{"compound": "In2Y6N", "space_group": "Fm-3m, #225", "method": "DFT (r2SCAN)", "volume [Å³/atom]": 25.5}
{"compound": "CuPdLaSi2", "space_group": "I-4m2, #119", "method": "DFT (r2SCAN)", "volume [Å³/atom]": 17.7}
{"compound": "MoGd2O6", "space_group": "C2/c, #15", "method": "r²SCAN+U+rVV10", "volume [Å³/atom]": 13.0}
{"compound": "Sc2YSb", "space_group": "Cmcm, #63", "method": "DFT (r2SCAN)", "volume [Å³/atom]": 25.6}
{"compound": "SnLa2O", "space_group": "P4/nmm, #129", "method": "hybrid DFT (HSE06)", "volume [Å³/atom]": 30.5}
{"compound": "Ta3B4", "space_group": "Immm", "experimental value": "volume 10.30 Å³/atom (diffraction)", "method": "DFT (r2SCAN)", "volume [Å³/atom]": 10.3}
{"compound": "MgPt2Sn2", "space_group": "Pmmn", "method": "r²SCAN+rVV10", "volume [Å³/atom]": 19.5}
{"compound": "VSe5", "space_group": "Cmcm", "method": "r²SCAN+rVV10", "volume [Å³/atom]": 23.9}